Calculated properties

1. Rb$_{2}$TiF$_{5}$ (Immm), (010) surface, film thickness 15.8 Å: HSE net spin moment 0.12 μB per atom
2. CrAl (Pnma), (010) surface, film thickness 4.1 Å: GGA-PBEsol (remark: doubtful) work function 4.64 eV
3. WS$_{2}$ (R$\bar{3}$m): rev-vdW-DF2 mean atomic volume 17.7 Å^3/atom; vs lab value: WS2 (R3m): volume = 17.74 Å³/atom (diffraction)
4. Tl$_{2}$HgBr$_{4}$ (C2/m), (001) surface, film thickness 14.8 Å: BEEF-vdW EA 3.78 eV
5. Mo$_{2}$ReSnS$_{8}$ (Cm), vanadium dopant on a molybdenum site, site fraction 1/4: r²SCAN+rVV10 density of states N(E) averaged over approximately E$_{F}$ ± 0.4 eV 0.194 states/eV per atom
6. RbK2I3 (Immm): r²SCAN direction-averaged hole mass m$_{h}$ (harmonic mean) 1.150 m_e
7. InGaSTe, Hg substituting for Ga in a sheet, 1 in 9: r²SCAN unit-cell edge length a 3.936 Å, out-of-plane distance between the outermost atoms 5.394 Å, ⟨d$_{NN}$⟩ (dopant site, 4-fold coordination) 2.740 Å, per-atom area change ΔA/A$_{0}$ -1.593 %
8. SrCaCu$_{2}$As$_{2}$ (P$\bar{3}$m1): SevenNet-0 (machine-learned potential) E$_{f}$ -0.81 eV/atom
9. β-As2Te3 (R-3m), Cd substituting for As, 1 in 14: HSE06+D3(BJ) (remark: doubtful: it includes the strain energy of another functional's geometry) substitution energy -0.63 eV
10. GaAl$_{4}$Sb$_{5}$ (I$\bar{4}$): B3LYP calculated largest spacing between adjacent energy levels near the Fermi level 2.111 eV, calculated energy gap between occupied and unoccupied states 2.111 eV; vs lab value: Al0.8Ga0.2Sb (alloy, F-43m): band gap = 1.49 eV (300 K, cast ingot, p-type 8.6e17 to 2.8e18 cm-3, optical)
11. La$_{2}$ZnO$_{4}$ (C2/m), point defect S$_{O}$ (site 4 of 4), doped with 6.25% sulfur: HSE average distance from the dopant site to its nearest neighbor 2.164 Å, change in average atomic volume 2.504 %
12. TiRu2Ni2Al3 (Amm2), Co substituting for Ru, 12.5% Co: r²SCAN+rVV10 density of states N(E) averaged over approximately E$_{F}$ ± 0.4 eV 0.450 states/eV per atom
13. SrNiCu2 (R-3m), (11-20) surface, 6.2 Å film: HSE calculated energy gap 0.00 eV
14. Ti2NbMo3 (Amm2), (010) surface, 6.5 Å film: r²SCAN calculated energy gap 0.00 eV
15. PtPdCu$_{2}$, slab model of the (110) surface, ~8 Å thick, outermost Cu replaced by Au: HSE calculated energy gap 0.00 eV
16. Pt5Se8Te2 (P-1), Sb substituting for Se (site 1 of 4), 1 in 16: HSE06+D3(BJ) density of states N(E) averaged over approximately E$_{F}$ ± 0.4 eV 0.148 states/eV per atom